Bi₂SrSe₂S₂ (R3̄m)
functional: HSE06+D3
ΔEf: -0.99 eV/atom

Mo₂Fe₂La₃O₁₂ (P1)
functional: r²SCAN
mean atomic volume: 12.7 Å³/atom

K4MnN3 (C2/m)
functional: HSE
Heyd–Scuseria–Ernzerhof (HSE06) energy gap Eg: 0.00 eV

Co₂YGe₂ (I4/mmm)
functional: GGA-PBE
net spin moment: 0.00 μ_B/atom

Rh₂YSi (R3̄m)
functional: GGA-PBE
net spin moment: 0.00 μ_B/atom

cubic BaFeO3 (Pm-3m)
functional: r²SCAN
ΔEf: -2.19 eV/atom

Sr2CdWO6 (C2/m)
functional: DD-r2SCANH with spin-orbit coupling
calculated bandgap energy: 5.34 eV

MnHfO4 (P2/c)
functional: derived from a Pourbaix diagram (r2SCAN+rVV10, with tabulated energies of ions and oxides)
highest energy above the Pourbaix hull per Mn atom at pH 0 for potentials from 1.23 to 1.8 V: 1.01 eV

PdKS₂ (P2/m)
functional: r2SCAN+rVV10
density ρ: 4.02 g/cc
signed distance to the hull of all other phases (positive above): 16 meV/atom
energy of cohesion: 3.69 eV/atom

CuMn₃Li₂P₃ (P4/nmm)
functional: r²SCAN
site magnetic moment (max.): 3.60 μ_B
spontaneous magnetization: 0.00 T
energy of the lowest non-ferromagnetic order relative to the ferromagnetic state: -442 meV per magnetic atom

Li5Cu2O4(O2)4 (P2/m)
functional: GGA-PBE
net spin moment: 0.26 μ_B/atom

In₇SrK₂ (Cmcm)
functional: r²SCAN
mean atomic volume: 30.2 Å³/atom

VMn₃O₆ (R3)
functional: r2SCAN+U
density ρ: 4.97 g/cc

Si(CN2)2 (Pn-3m)
functional: GGA-PBE
density ρ: 1.20 g/cc
signed distance to the hull of all other phases (positive above): 191 meV/atom
energy of cohesion: 6.08 eV/atom

UPdBi (P63mc)
functional: r²SCAN
density ρ: 12.29 g/cc
signed distance to the hull of all other phases (positive above): -18 meV/atom
energy of cohesion: 4.50 eV/atom
density of states at the Fermi energy: 0.17 per eV per atom

RuRe (Pmma)
functional: PBEsol, Reuss's bound at 300 K
PBEsol-calculated K_Reuss at room temperature: 363 GPa